Q: What does MS-PBEl give for W$_{2}$Cr [No. 63]?
A: The electronic density of states near the Fermi level (within about 0.2 eV) is 0.499 states/eV per atom.

Q: What does DFT (PBEsol) give for a neutral Ag vacancy in Zr4CoAg [P4/mmm] (24-atom cell, from the pure elements)?
A: The defect formation energy is 1.60 eV.

Q: What does optPBE-vdW give for W$_{2}$Ir$_{3}$Zn [No. 123] (remark: doubtful)?
A: The electronic density of states near the Fermi level (within about 0.4 eV) is 0.471 states/eV per atom.

Q: What does hybrid DFT (HSE06) give for Li$_{3}$AcP$_{2}$ [No. 164]?
A: The unit cell dimension a is 7.447 angstrom, the lattice parameter b is 4.300 angstrom, the lattice constant c is 7.061 angstrom, the crystal density is 4.551 g/cm³, the avg. NN distance r$_{NN}$ is 2.670 angstrom and the average distance from P to its 4 nearest neighbors is 2.575 angstrom.

Q: What does DFT (r2SCAN) give for a neutral Pt vacancy (8-fold site) in La2Pt6Pd2P [Cm] (33-atom cell)?
A: The mean outward relaxation of the nearest neighbours around the defect is -0.048 angstrom and the largest displacement magnitude among host-lattice atoms is 0.094 angstrom.

Task: estimate the DFT (PBEsol) result for Pd$_{3}$In [No. 194].
Answer: cell volume per atom 15.7 Å³ per atom

Q: What does SCAN+rVV10 give for Sc$_{2}$TiGa$_{9}$ [No. 123]?
A: The electronic density of states near the Fermi level (within about 0.4 eV) is 0.383 states/eV per atom.

Task: estimate the DFT (PBEsol) result for FeCo$_{5}$Ga$_{6}$ [No. 12].
Answer: electronic density of states near the Fermi level (within about 0.4 eV) 0.517 states/eV per atom

Q: What does GAM give for a substitutional Pt impurity at the Ti site in C54 TiSi$_{2}$ [No. 70] (substitution level 1/12)?
A: The electronic density of states near the Fermi level (within about 0.4 eV) is 0.340 states/eV per atom.

Q: What does mBEEF give for a Sr$_{2}$TeH$_{2}$(100) slab [No. 139] (thickness t = 12.3 Å)?
A: The electron affinity χ is 2.06 eV.

Task: estimate the DFT (r2SCAN) result for the (110) surface of Pt3Pd2 [I4/mmm] (5.8 Å film).
Answer: avg. NN distance r$_{NN}$ 2.716 angstrom, film thickness measured between the outermost atomic centers 4.038 angstrom and shortest nearest-neighbor distance 2.689 angstrom

Q: What does PET-OMat-S (machine-learned potential) give for a neutral In antisite on the Sb site in InAu$_{2}$Sb [No. 187] (32 atoms per supercell, pure elements as reference)?
A: The defect formation energy is -0.35 eV.

Q: What does DD-r²SCANH give for Mg2BeS2Se [I4mm]?
A: The calculated E$_{g}$ is 3.15 eV.

Q: What does AM05 give for a neutral O interstitial in Mg2Ru2P [C2/m] (30-atom cell)?
A: The electronic density of states near the Fermi level (within about 0.4 eV) is 0.414 states/eV per atom.

Task: estimate the DFT-LDA result for Sr$_{2}$AsI [No. 166].
Answer: calculated E$_{g}$ 1.44 eV

Q: What does r²SCAN+D3(BJ)-ATM give for a substitutional Hg impurity at the Ga site (site 2 of 6) in a sheet of Ga$_{6}$Te$_{5}$Se (substitution level 1/18)?
A: The energy of substitution is 1.37 eV.

Task: estimate the hybrid DFT (HSE06) result for a neutral O-site vacancy (site 2 of 3) in La$_{3}$InO$_{3}$ [No. 12] (28 atoms per supercell, pure elements as reference) (remark: doubtful: it includes the strain energy of another functional's geometry).
Answer: defect formation energy 6.08 eV

Q: What does DFT (r2SCAN) give for SrCaSi [No. 129]?
A: The cell volume per atom is 31.4 Å³ per atom.
In experiments on SrCaSi (Pnma), the volume is 30.63 Å³/atom (diffraction).

Task: estimate the DFT (r2SCAN) result for a SrTiO$_{3}$(010) slab [No. 11] (thickness t = 3.8 Å).
Answer: calculated smallest valence-to-conduction band gap at the same k-point 4.163 eV
Measurements on bulk SrTiO3 (cubic perovskite) find a smallest direct gap of 3.75 eV (298 K, Gamma-Gamma).

Task: estimate the DFT (PBEsol) result for MgGa$_{2}$Al$_{2}$ [No. 139] (remark: doubtful).
Answer: electronic density of states near the Fermi level (within about 0.4 eV) 0.294 states/eV per atom

Task: estimate the optPBE-vdW result for LaCrCl$_{6}$ [No. 225] (remark: doubtful).
Answer: electron band mass 0.81 m_0

Task: estimate the DFT (PBEsol) result for Re substituting for W in LuWO4 [P2/c] (1 in 4).
Answer: electronic density of states near the Fermi level (within about 0.4 eV) 0.323 states/eV per atom, spin polarization P close to the Fermi level -20.19 % and total magnetization of the cell 1 Bohr magnetons

Task: estimate the hybrid DFT (HSE06) result for Rb$_{2}$CaZn$_{2}$Se$_{3}$S [No. 8].
Answer: average Se nearest-neighbor distance 2.449 angstrom and average S nearest-neighbor distance 2.445 angstrom

Q: What does DFT (r2SCAN) give for Lu$_{3}$ScIn$_{2}$F$_{14}$ [No. 44]?
A: The median optical transition energy is 9.643 eV and the formation energy referenced to the Cmmm phases of Sc$_{2}$InF$_{7}$ and Lu$_{2}$InF$_{7}$ is 2.788 meV atom⁻¹.

Q: What does PBEsol+DMFT give for NbPtS$_{2}$Te$_{2}$ [No. 1]?
A: The calculated E$_{g}$ is 0.00 eV.

Q: What does DFT-LDA give for a 2D sheet of Ta$_{2}$NiS$_{4}$ [No. 164] (layer number N = 1)?
A: The calculated E$_{g}$ is 0.00 eV.

Q: What does HSE12s give for a neutral Sr-site vacancy (11-fold site) in Sr$_{6}$RhGa$_{2}$ [No. 157] (27-atom simulation cell)?
A: The electronic density of states near the Fermi level (within about 0.4 eV) is 0.598 states/eV per atom.

Task: estimate the DFT (r2SCAN) result for an ordered Hg$_{0.5}$Zn$_{0.5}$S$_{0.5}$Se$_{0.5}$(11$\bar{2}$0) slab [No. 160] (thickness t = 4.0 Å).
Answer: ionization potential (IP) 6.02 eV

Q: What does MACE-MPA-0 (machine-learned potential) give for AuCu$_{2}$SiS$_{4}$ [No. 121]?
A: The heat of formation is -0.33 eV per atom.

Q: What does MACE-MPA-0 (machine-learned potential) give for a Pb$_{3}$Zn$_{2}$S$_{5}$(010) slab [No. 12] (thickness t = 4.1 Å)?
A: The surface energy is 0.17 J m⁻².

Q: What does optB88-vdW give for a Rb$_{2}$CuTaSe$_{4}$(010) slab [No. 70] (thickness t = 10.4 Å)?
A: The ionization potential (IP) is 4.47 eV.

Task: estimate the DFT (PBEsol) result for a Pu$_{2}$Rh$_{2}$In(100) slab [No. 127] (thickness t = 7.4 Å).
Answer: surface energy 1.50 J m⁻²